| crystal | symmetry | system | observed | method | theoretical smallest direct gap [eV] |
|---|---|---|---|---|---|
| CsPbTlCl6 | P312 | (11-20) surface, 14.4 Å film | - | HSE06 | 3.253 |
| cubic K<sub>2</sub>LaO<sub>6</sub>At | Fm-3m, #225 | - | - | TASK | 1.762 |
| rhombohedral InAl<sub>3</sub>As<sub>3</sub>Sb | R3m, #160 | - | - | HSE06 | 1.238 |
| trigonal Pb<sub>2</sub>CdSe<sub>3</sub> | P-3m1, #164 | (10-10) face, film 14.6 angstroms in thickness | - | r²SCAN | 1.250 |
| orthorhombic BaCaPb | Pnma, #62 | - | - | HSE06 | 0.682 |
| cubic CeO<sub>2</sub> | - | (111) face, film 9.3 angstroms in thickness | bulk CeO2 (cubic fluorite, Fm-3m): smallest direct gap 3.27 eV (powder, UV-vis absorption) | HISS | 4.346 |
| orthorhombic BiPO<sub>4</sub> | Cmcm, #63 | (100) face, film 10.5 angstroms in thickness | - | HSEsol | 4.837 |
| orthorhombic MgCd<sub>2</sub>Zn<sub>2</sub>S<sub>5</sub> | Imm2, #44 | (010) face, film 7.9 angstroms in thickness | - | HISS+SOC | 3.542 |